Within DFT (PBE), a face-centered cubic Pd(001) slab (t_film = 17.7 Å) is found to have an average DOS within approximately ±0.2 eV of the Fermi level of 2.257 states/eV per atom.
Within r2SCAN meta-GGA, pyrite-type PtAs2 is found to have a V/N of 18.1 Å^3/atom. Experiment gives it a volume of 17.71 Å³/atom (diffraction).
A nanosheet of rhombohedral Bi2Te3 (R-3m, No. 166) (1 layer thick) was studied in PBE+D4, where its electron affinity χ equals 3.59 eV. Measurements on Bi2Te3 (R-3m) find an electron affinity of 5.2 eV.
tetragonal ScNi2Si2 (I4/mmm, No. 139) was studied in DFT (PBE), where its calculated band gap equals 0.00 eV.
Within DFT-LDA, a nanosheet of monoclinic Sn3Ge5S3Se5 (Pm, No. 6) (1 layer thick) (remark: doubtful) is found to have an ionisation energy of 4.95 eV.
Within DFT (PBEsol), tetragonal MoGeSi (I4mm, No. 107) is found to have a ΔH_f of -0.40 eV per atom.
Within DFT (PBE), Zr replacing Hf (Zr_Hf) in orthorhombic HfTiSi4 (F222, No. 22) (1-in-6 replacement) is found to have a substitutional energy of -0.16 eV.
Within r²SCAN+D3(BJ), Sb3GaSe3STe2 (Cm) is found to have a ΔH_f of -0.27 eV per atom.
Within r2SCAN meta-GGA, monoclinic Sn3SiGe2O12 (P2, No. 3) (remark: doubtful) is found to have a harmonic mean of the directional hole effective masses of 3.300 m₀.
nickeline (NiAs) (P63/mmc) was studied in DFT-LDA, where its average DOS within approximately ±0.2 eV of the Fermi level equals 0.557 states/eV per atom and its average v_F equals 5.877 10⁵ m/s.
A neutral S-site vacancy (V_S) in a sheet of TiSSe (36-atom supercell, referenced to the pure elements) was studied in PET-OMat-S (machine-learned potential), where its formation energy E_f equals 1.66 eV.
Within r2SCAN meta-GGA, a matlockite-type SrFBr(100) slab (P4/nmm, No. 129) (t_film = 10.4 Å) is found to have an electron affinity χ of 1.13 eV.